According to DFT (r2SCAN), rhombohedral B6 Ba7 O18 Sn1 in R-3 has a computed band gap Eg of 4.32 eV.
According to DFT (r2SCAN), shandite-type Co3Sn2S2 has a computed band gap Eg of 0.00 eV. In the lab, Co3Sn2S2 (R-3m) shows a band gap of 0 eV (metallic, no gap).